First-principles data

[HSE06] 2H-tungsten(IV) telluride (space group P6_3/mmc): theoretical band gap E_g = 1.2 eV; vs measured: WTe2 (1T' monolayer, Pmn21): band gap = 0.06 eV (monolayer, film, ARPES)
[PET-OMAD-S (machine-learned potential)] titanium(IV) oxide-II (space group Pbcn): cell volume per atom = 10 Å^3/atom; vs measured: TiO2 (P42/mnm): volume = 10.41 Å³/atom (diffraction)
[LDA] orthorhombic plumbous bromide (PbBr2) (space group Cmce), (001) in-plane biaxial strain of +1%: cell volume per atom = 33 Å^3/atom; vs measured: unstrained PbBr2 (Pnma): volume = 30.34 Å³/atom (diffraction)
[PBEsol] rhombohedral AgMn4O8 (space group R-3m) (remark: doubtful): near-Fermi-level density of states (DOS, window half-width ≈ 0.4 eV) = 0.327 states/eV per atom, spin polarisation of the electronic states near the Fermi level = -96.24 %
[HSE06] BiSbSe2Te (space group R3m), -1.5% biaxial strain in the (0001) plane: theoretical E_g (direct) = 0.725 eV; vs measured: unstrained BiSbSe2Te (tetradymite solid solution, R-3m): band gap = 0.3 eV (77 K, scanning tunneling spectroscopy)
[revPBE] cubic FeAu7 (space group Im-3m): ΔE_f = 0.1 eV/atom
[PBE0@PBE] trigonal Mg3H4O5 (space group P-3m1), +2% uniaxial strain parallel to [1-100]: theoretical E_g (direct) = 6.669 eV
[RPBE] TaNb3N4 (space group Cmmm) (remark: doubtful: it includes the strain energy of another functional's geometry): ΔE_f = -1.0 eV/atom
[PBE] monoclinic Sn5ZnSSe5 (space group Pm) (remark: doubtful): conduction-band effective mass = 0.41 m_e
[PBEsol] γ-phosphorus(V) nitride, (001) in-plane biaxial strain of +1.2% (remark: doubtful): reciprocal of the direction-averaged inverse hole effective mass = 0.985 m_e
[PBEsol] tetragonal FeNiN (space group P4/mmm), (001) in-plane biaxial strain of +0.5%: near-Fermi-level density of states (DOS, window half-width ≈ 0.2 eV) = 0.735 states/eV per atom, average v_F = 2.730 10⁵ m/s, spin polarisation of the electronic states near the Fermi level = -11.79 %, maximum site-projected spin moment = 2.125 μB, strain energy = 0.729 meV atom⁻¹, ⟨σ_∥⟩ (tension positive) = 2.468 GPa
[PBEsol] monoclinic ordered Ga1.5Al0.5O3 (space group Cm) (remark: doubtful: it includes the strain energy of another functional's geometry): ΔE_f = -2.2 eV/atom
[PBEsol] K2TaCl6 (space group Fm-3m), at 1 GPa: cell volume per atom = 25 Å^3/atom; vs measured: K2TaCl6 (Fm-3m) at ambient pressure: volume = 27.72 Å³/atom (293 K, diffraction)
[HSE06] fluorite zirconium(IV) oxide: theoretical E_g (direct) = 5.349 eV; vs measured: ZrO2 (monoclinic, P21/c): smallest direct gap = 5.3 eV (electron energy loss spectroscopy)
[PET-OMat-S (machine-learned potential)] PbS (space group P63/mmc): cell volume per atom = 33 Å^3/atom; vs measured: PbS (Fm-3m): volume = 26.15 Å³/atom (diffraction)
[LDA] CuAu-type NiPt, AFM, alternating (100) planes (remark: doubtful: it includes the strain energy of another functional's geometry): total energy relative to the FM-initialised calculation = -7.85 meV per Ni atom
[PBE] monoclinic In2Ga2As3Sb (space group Cm): ΔE_f = -0.2 eV/atom
[PBE+D4] trigonal ordered ZnCl1.5Br0.5 (space group P3m1): ΔE_f = -1.2 eV/atom
[PET-OMAD-S (machine-learned potential)] orthorhombic LiMgP (space group Pnma) (remark: without LO-TO splitting): maximum zone-center phonon frequency (no LO-TO splitting) = 416 cm⁻¹
[LDA] orthorhombic Mn2CuAl (space group Pmmm), +2.25% [010]/[100] shear strain: net magnetic moment μ = 1.1 μ_B/atom
[LDA] tetragonal CrCoAs (space group P4/nmm): cell volume per atom = 12 Å^3/atom
[r2SCAN] rhombohedral BiFe2AlO6 (space group R3), (0001) in-plane biaxial strain of -4.5%: net magnetic moment μ = 0.0 μ_B/atom
[optB88-vdW] Sr2PbSnO6 (space group C2/m), +3% biaxial strain in the (001) plane: strain energy = 14.24 meV atom⁻¹, ⟨σ_∥⟩ (tension positive) = 5.054 GPa
[PBE] monoclinic CSi2 (space group C2/m), (100) in-plane biaxial strain of -2.4%: cell parameter a = 11.40 Å, length of lattice vector b = 3.155 Å, lattice parameter c = 4.773 Å, crystal density = 2.907 g cm⁻³, average nearest-neighbor distance = 1.805 Å, smallest first-neighbour distance of silicon = 1.922 Å